DFT results

At the SevenNet-0+D3(BJ) (machine-learned potential) level, a two-dimensional crystal of tellurite (TeO$_{2}$) (1-layer slab) shows a formation energy of -1.04 eV/atom.
According to DFT (PBEsol), Cu substituting for Zn in Zn2GaAl3O8 (space group R-3m) (1 in 4) has a net spin moment of the cell of 0.998 μB and a largest spin moment on one atom of 0.618 μB.
At the rev-vdW-DF2 level, a sheet of ReSTe (space group R3m) (1 layer) shows a formation energy of 0.06 eV/atom.
According to PBE0@PBE, a sheet of WSSe (remark: doubtful) has an electron affinity of 3.31 eV.
At the HSE06@PBE level, a two-dimensional crystal of 4H-SnS$_{2}$ (space group P6$_{3}$mc, no. 186) (3-layer-thick film) shows a calculated band gap of 2.11 eV. In experiments on bulk SnS2 (4-layer polytype, P63mc), the band gap is 2.22 eV (optical absorption).
At the DFT (PBEsol) level, the NiPt (11-20) surface (space group R-3m, no. 166) (slab thickness = 5.3 Å) shows a calculated band gap of 0.00 eV. Measurements on bulk Pt0.5Ni0.5 (alloy, disordered fcc, Fm-3m) find a band gap of 0 eV (a metal, no gap).
According to r²SCAN+SOC, the orthorhombic IrSi (100) surface (slab thickness = 11.1 Å) has a work function of 5.07 eV. Measurements on IrSi (Pnma) find a work function of 5.08 eV (photoemission in UHV).
At the DFT (PBE) level, a neutral Al$_\text{i}$ center in ordered In$_{0.875}$Al$_{0.125}$N (space group P-42m, no. 111) (32-atom supercell) shows a largest shift of a host atom of 0.269 Å.
At the DFT-LDA level, ordered Sc$_{0.4}$In$_{0.2}$Al$_{0.2}$Ga$_{0.2}$N (space group Imm2, no. 44) shows a calculated band gap of 1.35 eV.
According to DFT (PBE), an Al$_\text{Si}$ center (next to 2 Co and 2 Ni) in CoNi$_{2}$Si$_{6}$ (space group Immm, no. 71) (1 out of 24) has a density of states within about 0.4 eV of the Fermi level of 0.174 states/eV per atom.
At the WC level, ordered Sn$_{0.75}$Si$_{0.25}$ (space group P-4m2, no. 115) shows a volume of 31.2 Å³/atom.
According to DFT (PBE), Hf substituting for V in V (space group Im-3m) (1 in 32) has a density of states within about 0.4 eV of the Fermi level of 1.629 states/eV per atom.
According to DFT (PBEsol), a Pb$_\text{Ta}$ center in AlB2-type TaB$_{2}$ (1 out of 8) has a density of states within about 0.4 eV of the Fermi level of 0.349 states/eV per atom.
At the DFT-LDA level, Si$_{5}$C$_{3}$ (space group P-43m, no. 215) shows a bulk modulus of 170 GPa.
At the DFT (PBEsol) level, the (100) surface of GaAlP2 (space group P-4m2) (13.6 Å film) shows an ionization potential of 5.51 eV.
According to SevenNet-l3i5+D3(BJ) (machine-learned potential), the (0001) surface of α-quartz SiO2 (space group P3121) (5.5 Å film) has a surface energy of 2.43 J/m2. When SiO2 (quartz, P3121) is measured, the mean surface energy is 0.78 J/m² (powder).